Within MACE-MPA-0 (machine-learned potential), MoCoNi [I4mm, no. 107] (remark: without LO-TO splitting) is found to have a highest Γ-point phonon frequency of 212 cm-1.
Li2InSb [P4/mmm, no. 123] (+0.8% equibiaxial strain in (001)) was studied in PBE+D3(BJ) (remark: doubtful: the k-mesh, or the interpolation on it, may be too coarse), where its strain energy E_s equals 0.643 meV/atom and its average of the two in-plane principal stresses (tension taken as positive) equals 0.659 GPa.
MgZn5O6 [Cm, no. 8] was studied in rigid-ion Morse (force field), where its bulk modulus equals 145 GPa.
Bi4OSe4Te [Cm] was studied in PBE+D3(BJ), where its ρ equals 7.621 g/cm³, its average nearest-neighbor distance equals 2.739 Å, its lattice constant a equals 19.89 Å, its cell parameter along the b axis equals 4.076 Å, its c equals 7.022 Å and its β (conventional cell) equals 97.47 degrees.
Ni2AsBr [P-6m2, no. 187] (under an applied pressure of 15 GPa) was studied in MACE-MPA-0 (machine-learned potential) (remark: doubtful: it relaxed to a cell whose proportions differ from the given one's by over 8%), where its atomic volume equals 14.6 Å³/atom.
Measurements on InSe (P63/mmc) at ambient pressure find a band gap of 1.27 eV (300 K, optical absorption). β-indium monoselenide [P6_3/mmc, no. 194] (under an applied pressure of 0.5 GPa) was studied in LAK, where its theoretical band gap E_g equals 1.22 eV.
Ni3Al4 [C2/m, no. 12] (-0.5% [010] uniaxial strain) was studied in MEAM (force field) (remark: doubtful: it relaxed to a cell whose proportions differ from the given one's by over 8%), where its strain energy E_s equals 0.130 meV/atom and its uniaxial stress (tension positive) equals -0.587 GPa.
In the lab, CdF2 (Fm-3m) shows a bulk modulus of 106 GPa. Within MACE-MPA-0 (machine-learned potential), fluorite CdF2 [Fm-3m] is found to have a bulk modulus of 87 GPa.